PET-MAD-S 1.6+D3(BJ) (machine-learned potential) run on SnTiSe₄ (P3m1) (remark: without LO-TO splitting) finished: top optical phonon = 298 cm-1
DFT (LDA) run on VSe₂ (P-3m1), using the HfSe₂ cell parameters (remark: without LO-TO splitting) finished: top optical phonon = 245 cm-1
rigid-ion Morse (force field) run on cubic TiBaO₃ (Pm-3m), (001) plane strained biaxially by -4.5%, remaining dimensions unchanged (remark: without LO-TO splitting) finished: top optical phonon = 753 cm-1; vs observed: unstrained TiBaO3 (P4mm): highest zone-centre phonon = 515 cm⁻¹ (single crystal, Raman)
DFT-PBE run on GaInSc₂O₆ (P-6m2) (remark: without LO-TO splitting) finished: top optical phonon = 674 cm-1
vdW-DF-C09 run on α-TiNBr, uniaxial strain ε = -4.5% along [001] (remark: without LO-TO splitting) finished: top optical phonon = 647 cm-1
PET-MAD-S 1.6 (machine-learned potential) run on Zr₂Pb₂N₃Cl₃ (Pmm2) (remark: doubtful: it relaxed to a cell whose proportions differ from the given one's by over 8%; without LO-TO splitting) finished: top optical phonon = 801 cm-1
DFT-PBEsol run on MgHgAl4O8 (F-43m) (remark: without LO-TO splitting) finished: top optical phonon = 811 cm-1
PBE+D3(BJ) run on HfSSe (P3m1), uniaxial strain ε = +1.5% along [1-100] (remark: without LO-TO splitting) finished: top optical phonon = 300 cm-1
DFT (LDA) run on NiAs-type ZrTe (P6₃/mmc) (remark: without LO-TO splitting) finished: top optical phonon = 207 cm-1
PET-MAD-S 1.6 (machine-learned potential) run on C, atomically thin sheet, in-plane uniaxial ε = -2%, ⊥ shortest lattice translation (remark: without LO-TO splitting) finished: top optical phonon = 1400 cm-1
DFT-r2SCAN run on TiN (remark: without LO-TO splitting) finished: top optical phonon = 520 cm-1
DFT-PBE run on L12 TaIr3 (Pm-3m) (remark: without LO-TO splitting) finished: top optical phonon = 170 cm-1